{"compound": "brookite TiO2", "space_group": "Pbca", "system": "+6.75% shear strain between [100] and [001]", "method": "CHGNet 0.3.0 (machine-learned potential)", "lowest zone-centre optic mode frequency (negative when imaginary) [cm^-1]": 83.05}
{"compound": "RuZrHf2N4", "space_group": "P-6m2", "method": "HSE06 hybrid DFT", "density of states within about 0.2 eV of the Fermi energy [states/eV per atom]": 0.340}
{"compound": "Ga2GeS", "space_group": "R-3m", "system": "on the lattice of Sc2GeS", "method": "r2SCAN meta-GGA", "remark": "without LO-TO splitting", "maximum zone-center phonon frequency (no LO-TO splitting) [cm^-1]": 167}
{"compound": "MoV5", "space_group": "P-3m1", "method": "OFR2", "V/N [Å^3/atom]": 13.5}
{"compound": "Sb4Se3", "space_group": "Pnma", "system": "at 0.5 GPa", "method": "r2SCAN+D3(BJ)", "lowest zone-centre optic mode frequency (negative when imaginary) [cm^-1]": 16.11}
{"compound": "CdZn3", "space_group": "R-3m", "system": "cell parameters taken from Zn3In", "method": "r2SCAN meta-GGA", "bulk resistivity × MFP, c direction [10⁻¹⁶ Ω m²]": 8.690}
{"compound": "CuRu2Mo3", "space_group": "P4/mmm", "method": "r2SCAN meta-GGA", "D_calc [g cm⁻³]": 10.72, "average nearest-neighbor distance ⟨d_NN⟩ [Å]": 2.700, "a-axis length [Å]": 2.744, "lattice parameter c [Å]": 11.39, "mean bond length between the Mo site and its 8 nearest neighbours [Å]": 2.714}
{"compound": "Pb2BeS3", "space_group": "Immm", "method": "LAK", "remark": "doubtful: it includes the strain energy of another functional's geometry", "formation energy [eV per atom]": -0.51}
{"compound": "Sn2Cu2Sr", "space_group": "C2/m", "system": "uniaxial [001] strain of +2%", "method": "WC", "computed band-gap energy [eV]": 0.00}
{"compound": "CuNb2CS2", "space_group": "P3m1", "system": "at 5 GPa", "method": "PBEsol+DMFT", "largest long-lived d-shell local moment in the paramagnetic state [Bohr magnetons]": 0.073, "maximum instantaneous local moment of a d shell [Bohr magnetons]": 1.674, "mass enhancement m*/m": 1.063}
{"compound": "SnCuF6", "space_group": "P-1", "system": "uniaxial [010] strain of -3%", "method": "HSE06 hybrid DFT", "longest Cu–neighbour distance in the first coordination sphere [Å]": 1.941, "average lateral strain [%]": 0.180}
{"compound": "MgCu2SiSe4", "space_group": "Pmn21", "system": "+1.2% uniaxial strain along [010]", "method": "DFT (PBEsol)", "remark": "without LO-TO splitting", "maximum zone-center phonon frequency (no LO-TO splitting) [cm^-1]": 406}
{"compound": "Sc2SeTe", "space_group": "C2/m", "method": "r2SCAN meta-GGA", "V/N [Å^3/atom]": 22.8}
{"compound": "SnCo4Zr", "space_group": "F-43m", "method": "r2SCAN meta-GGA", "V/N [Å^3/atom]": 13.9}
{"compound": "SnCuPdHf", "space_group": "F-43m", "method": "BLYP", "C44 [GPa]": 39.60, "VRH Poisson's ratio": 0.433}
{"compound": "Al3In2Sb5", "space_group": "I-4m2", "method": "revPBE0", "computed smallest direct gap [eV]": 1.958}
{"compound": "NbZrCO", "space_group": "P4/mmm", "method": "DFT (PBEsol)", "lowest zone-centre optic mode frequency (negative when imaginary) [cm^-1]": 98.86, "phonon-limited basal-plane resistivity at 300 K [μΩ-cm]": 19.91, "phonon contribution to the c-axis resistivity at 300 K [μΩ-cm]": 42.02, "dimensionless electron–phonon coupling λ_el-ph": 1.013, "electronic mean free path at T = 300 K [nm]": 3.266}
{"compound": "LiRbF2", "space_group": "Cmcm", "method": "BEEF-vdW", "electron band mass [m_0]": 0.58}
{"compound": "CdCs2S2", "space_group": "Ibam", "method": "MACE-MPA-0 (machine-learned potential)", "V/N [Å^3/atom]": 36.1}
{"compound": "GaBa2K2BO6", "space_group": "Cm", "method": "PBEsol+D3(BJ)", "electron band mass [m_0]": 0.54}
{"compound": "digallium pentatelluride", "space_group": "I4/m", "system": "uniaxial [100] strain of +1.5%", "method": "DFT (PBEsol)", "remark": "without LO-TO splitting", "maximum zone-center phonon frequency (no LO-TO splitting) [cm^-1]": 231}
{"compound": "Zr3HfO8", "space_group": "P1", "method": "revPBE0", "computed band-gap energy [eV]": 6.35}
{"compound": "PtMgZnSb", "space_group": "F-43m", "method": "r2SCAN meta-GGA", "V/N [Å^3/atom]": 18.1}
{"compound": "AlPtTi", "space_group": "P63/mmc", "system": "uniaxial [11-20] strain of +2.4%, laterally clamped", "method": "PET-MAD-S 1.6 (machine-learned potential)", "E(ε) − E(0) [meV/atom]": 6.879, "uniaxial stress σ (positive in tension) [GPa]": 5.814}
{"compound": "BaLa2Zn2", "space_group": "Cmmm", "method": "HSE12s", "V/N [Å^3/atom]": 34.7}
{"compound": "Ba2H3Br", "space_group": "P-3m1", "system": "[11-20]–[1-100] shear strain: +3%", "method": "DFT-LDA", "computed smallest direct gap [eV]": 2.140}
{"compound": "NiIrZrZn", "space_group": "F-43m", "method": "SevenNet-l3i5 (machine-learned potential)", "B_0 [GPa]": 167}
{"compound": "Hg2SnSiAs4", "space_group": "I-4", "system": "+2% biaxial strain in the (001) plane", "method": "r2SCAN meta-GGA", "V/N [Å^3/atom]": 26.7}
{"compound": "Mg4STeSe2", "space_group": "Amm2", "method": "DFT (PBEsol)", "polycrystalline longitudinal sound velocity [km s⁻¹]": 4.524, "transverse acoustic velocity v_T in polycrystalline form [km s⁻¹]": 2.144, "Θ_D (elastic) [K]": 239.8}
{"compound": "Hf2SiAs3", "space_group": "P-4m2", "method": "DFT-LDA", "density of states within about 0.2 eV of the Fermi energy [states/eV per atom]": 0.309}
{"compound": "calcium metatantalate", "space_group": "P4/mmm", "method": "GAM", "V/N [Å^3/atom]": 13.7, "lab value": "CaTa2O6 (Pnma): volume 12.41 Å³/atom (diffraction)"}
{"compound": "InGaNAs", "space_group": "Pm", "method": "DFT (PBEsol)", "V/N [Å^3/atom]": 18.8}